Q: What does r2SCAN give for WTc (Pm$\bar{3}$m, cubic)?
A: The atomic volume is 15 Å3/atom.

Experimentally, TaS2 (P63/mmc) has a volume of 19.18 Å³/atom (diffraction).
Q: What does vdW-DF3-opt2 give for 2H-TaS$_2$?
A: The atomic volume is 19 Å3/atom.

Task: estimate the HSE06 result for NaCaBi (P4/nmm).
Answer: atomic volume 37 Å3/atom

Task: estimate the r²SCAN+rVV10 result for YB$_2$C$_2$ (P4/mbm, tetragonal).
Answer: atomic volume 10 Å3/atom

Q: What does HSE06 give for Ca2ScAsS2 (I4/mmm)?
A: The atomic volume is 22 Å3/atom.

Task: estimate the r²SCAN+rVV10 result for Li4CaSn4Te7 (P-3m1).
Answer: atomic volume 29 Å3/atom

In experiments on WO3 (P4/nmm), the volume is 13.83 Å³/atom (diffraction).
Task: estimate the r2SCAN result for WO3 (P21/c).
Answer: atomic volume 13 Å3/atom

Experiment gives ThSb (Fm-3m) a volume of 31.52 Å³/atom (diffraction).
Task: estimate the r2SCAN result for ThSb (Pm$\bar{3}$m, cubic).
Answer: atomic volume 29 Å3/atom

Task: estimate the PBE result for La$_2$CuPdO$_2$ (R3m, rhombohedral).
Answer: atomic volume 19 Å3/atom

Q: What does PBE give for LaGeBi (Cmcm, orthorhombic)?
A: The atomic volume is 29 Å3/atom.

Task: estimate the r2SCAN result for Cs3Sn2Br9 (P3m1).
Answer: atomic volume 38 Å3/atom

Q: What does r2SCAN give for LaPaO$_4$ (P4/mmm, tetragonal)?
A: The atomic volume is 14 Å3/atom.